Task: estimate the DFT-r2SCAN result for tetragonal InMn2CuTe4 (#121).
Answer: energy of formation -0.48 eV/atom

Task: estimate the AM05 result for monoclinic InLaLi2Te4 (#10).
Answer: volume 28.6 Å³/atom

Task: estimate the DFT-PBEsol result for cubic CoW3 (#223).
Answer: net moment 0.30 μB/atom

Task: estimate the DFT-r2SCAN result for AgAuSn8 (C222) (+1% biaxial strain in the (100) plane).
Answer: density of states within about 0.2 eV of the Fermi level 0.419 states/eV per atom and mean in-plane stress, positive in tension 0.919 GPa

Task: estimate the MACE-MPA-0 (machine-learned potential) result for trigonal TiNbTa4C3 (#156) (remark: without LO-TO splitting).
Answer: top optical phonon 580 cm-1

Q: What does DFT-HSE06 give for orthorhombic Cu2Ir2WMo3 (#21)?
A: The energy of formation is 0.15 eV/atom.

Task: estimate the DFT-r2SCAN result for orthorhombic Ag5Cr (#65).
Answer: lowest optical phonon at the zone centre (negative if imaginary) 93.36 cm⁻¹

Task: estimate the PET-OMat-S (machine-learned potential) result for orthorhombic Zn2Cd3Se2Te3 (#44).
Answer: volume 30.9 Å³/atom

Task: estimate the DFT-HSE06 result for orthorhombic AgCoLaSi2 (#22).
Answer: net moment 0.35 μB/atom

Task: estimate the DFT-r2SCAN result for tetragonal Al2Cu2NiRhNb2 (#115).
Answer: density of states within about 0.2 eV of the Fermi level 0.387 states/eV per atom

Task: estimate the PET-MAD-S 1.6+D3(BJ) (machine-learned potential) result for monoclinic SrN3I (#11).
Answer: energy of formation -0.85 eV/atom

Q: What does r2SCAN+SOC give for monoclinic Hg2CdS3 (#9) (remark: doubtful: it includes the strain energy of another functional's geometry)?
A: The energy of formation is -0.44 eV/atom.

Q: What does MACE-MPA-0 (machine-learned potential) give for BaBO3 (P1) (at 3 GPa)?
A: The volume is 15.6 Å³/atom.

Q: What does DFT-r2SCAN give for trigonal PbZr2Ba3O9 (#164) ((0001)-plane biaxial strain: -2.25%, cell clamped out of plane)?
A: The calculated band gap is 3.84 eV.

Q: What does DFT-HSE06 give for tetragonal Zn4HgSSe4 (#119)?
A: The energy of formation is -0.76 eV/atom.

Task: estimate the DFT-r2SCAN result for chalcopyrite MgSiN2 (#122) (uniaxially strained by +4.5% along [110], zero transverse strain).
Answer: energy relative to the unstrained cell 20.72 meV/atom and uniaxial stress, positive in tension 13.88 GPa

Q: What does r2SCAN+rVV10 give for tetragonal AlSr2O3H (#107) (at 6 GPa)?
A: The volume is 12.2 Å³/atom.

Task: estimate the HSE06+D3(BJ) result for monoclinic BiSbSe2Te (#11) (at 1 GPa) (remark: without LO-TO splitting).
Answer: top optical phonon 199 cm-1
When BiSbSe2Te (alloy, R-3m) at ambient pressure is measured, the highest zone-centre phonon is 186.6 cm⁻¹ (5 K, Raman).

Q: What does DFT-PBEsol give for tetragonal HgNa2SiSe4 (#121)?
A: The volume is 27.8 Å³/atom.

Task: estimate the PBEsol0+SOC result for cubic HfSrF6 (#225) (using the CaHfF6 cell parameters).
Answer: calculated band gap 10.43 eV

Task: estimate the optB88-vdW result for hexagonal GeCu (#194).
Answer: energy of formation 0.14 eV/atom

Q: What does DFT-HSE06 give for stannite Cu2CdSnS4 (I-42m) (at 1.5 GPa)?
A: The volume is 21.1 Å³/atom.

Q: What does DFT-r2SCAN give for tetragonal AlZnY4 (#123)?
A: The density is 4.609 g/cm³, the mean distance to the nearest neighbour is 3.101 Å, the lattice constant a is 3.562 Å, the lattice constant c is 12.72 Å and the mean distance from the Y site to its first shell of neighbours is 3.378 Å.

Task: estimate the DFT-PBEsol result for GeSi5N8 (F-43m) (-0.8% uniaxial strain along [111]).
Answer: volume 8.5 Å³/atom

Q: What does DFT-r2SCAN give for tetragonal AlZn2AgS4 (#121) (remark: without LO-TO splitting)?
A: The top optical phonon is 447 cm-1.

Task: estimate the PBEsol on HSE06 bands + spin-orbit coupling result for tetragonal AlScN2 (#115) (-1% (110) biaxial strain).
Answer: hole mobility at 300 K (mean over directions) 54.84 cm²/(V s), hole mobility at 300 K (in the strained plane, on average) 64.59 cm²/(V s) and hole mobility at 300 K (normal to the strained plane) 35.34 cm²/(V s)

Q: What does DFT-PBEsol give for trigonal Al2AgAu2Sr (#164)?
A: The density of states within about 0.2 eV of the Fermi level is 0.357 states/eV per atom, the shear modulus (Hill average) is 35.55 GPa, the Young's modulus (Hill average) is 92.12 GPa, the elastic constant C11 is 152.7 GPa, the elastic constant C12 is 66.62 GPa and the elastic constant C13 is 45.45 GPa.

Q: What does DFT-PBEsol give for tetragonal Ni3Au4 (#139)?
A: The density is 16.14 g/cm³, the mean distance to the nearest neighbour is 2.561 Å, the lattice constant a is 2.823 Å, the lattice constant c is 24.88 Å and the mean distance from the Ni site to its first shell of neighbours is 2.661 Å.

Task: estimate the HLE17 result for monoclinic In2C3N6 (#12).
Answer: calculated band gap 1.32 eV

Task: estimate the r2SCAN+D3(BJ)-ATM result for monoclinic ScCsSe2 (#15).
Answer: calculated smallest direct gap 2.481 eV

Q: What does DFT-PBEsol give for CdAl4P4Te (R3m) (+2% uniaxial strain along [11-20])?
A: The lowest optical phonon at the zone centre (negative if imaginary) is 27.79 cm⁻¹.

Q: What does PET-OMat-S (machine-learned potential) give for tetragonal CdAuCs2I (#129) (at 8 GPa) (remark: without LO-TO splitting)?
A: The top optical phonon is 134 cm-1.